CdZnSn2O6 in R3 by PBE0@PBE -> calculated E_gap 3.4 eV
Hf3ZrO8 in P-42m, -1% uniaxial strain along [001] by PET-MAD-S 1.6 (machine-learned potential) -> ΔE vs. the undeformed cell 1.029 meV per atom, uniaxial stress (tension positive) -3.086 GPa
LaN3O6 in R3m, #160, -3.6% (0001) biaxial strain by B3LYP -> calculated minimum direct band gap 4.588 eV
Cu in Fm-3m by LDA -> electronic DOS in a window of about ±0.2 eV centered on the Fermi energy 0.278 states/eV per atom, average band velocity magnitude at E_F 11.48 10⁵ m/s, G_H 68.71 GPa, Hill Young's modulus E_H 185.8 GPa, C11 246.4 GPa, C12 191.4 GPa [experimental value: shear modulus = 48.3 GPa (293 K, 99.9% purity), Young's modulus = 130 GPa (fcc, 298 K), C11 = 176.2 GPa (single crystal, extrapolated to 0 K), C12 = 121.4 GPa (single crystal, 300 K)]
In4PSb3 in P3m1 by PET-OMat-S (machine-learned potential) (remark: without LO-TO splitting) -> highest Γ-point phonon frequency 275 cm-1
InAlN2 in P3m1, -1.5% uniaxial strain along [0001] by HSE06@PBE -> calculated E_gap 2.2 eV [experimental value: Al0.5In0.5N (alloy, wurtzite, P63mc): optical gap = 2.56 eV (film, sputtered on sapphire, degenerate n-type 10^20-10^21 cm-3, Burstein-Moss shifted)]
nickel(II) telluride (NiTe) in P63/mmc, #194, same cell size and shape as TiTe by AM05 (remark: doubtful) -> electronic DOS in a window of about ±0.2 eV centered on the Fermi energy 1.040 states/eV per atom, average band velocity magnitude at E_F 3.389 10⁵ m/s
As2Nb5P4Ta in Imm2, #44, +1% (001) biaxial strain by PBEsol -> a 3.387 angstrom, unit cell dimension b 3.391 angstrom, c lattice constant 33.91 angstrom, ρ 7.838 g cm⁻³, mean NN distance 2.540 angstrom, distance from niobium to the closest atom in its first coordination shell 2.515 angstrom
GePbSSe in Amm2, #38 by MACE-MPA-0 (machine-learned potential) (remark: doubtful: it includes the strain energy of another functional's geometry) -> formation energy from the elements -0.3 eV/atom
β′-AgZn in Pm-3m, #221, under biaxial strain of -2.25% in the (001) plane, other dimensions fixed by r²SCAN -> electronic DOS in a window of about ±0.2 eV centered on the Fermi energy 0.229 states/eV per atom, average band velocity magnitude at E_F 15.42 10⁵ m/s, average in-plane stress (tensile positive) -5.717 GPa
Mn6FeCu in Pm-3 by PBEsol (remark: doubtful) -> electronic DOS in a window of about ±0.2 eV centered on the Fermi energy 1.282 states/eV per atom
β-cristobalite silicon dioxide in Fd-3m, #227 by PBE -> average volume per atom 17 Å³/atom [experimental value: volume = 15.04 Å³/atom (diffraction)]
BaCl6Sr2 in P-6, #174, -1.5% (0001) biaxial strain by r²SCAN -> electron effective mass m* 0.59 m0
Ge4O8PbW in P2/m, #10, same cell size and shape as Ge4WSnO8 by PBEsol -> mean NN distance 1.901 angstrom, mean Pb-site bond distance (CN = 6) 2.422 angstrom
GeSi5W3 in Cm, #8, +3% uniaxial deformation along [010] by PET-OMAD-S (machine-learned potential) -> ΔE vs. the undeformed cell 14.63 meV per atom, uniaxial stress (tension positive) 11.19 GPa
K6ZnTe4 in P63mc, -1% biaxial strain in the (0001) plane by PET-MAD-S 1.6 (machine-learned potential) -> ΔE vs. the undeformed cell 0.630 meV per atom, average in-plane stress (tensile positive) -0.276 GPa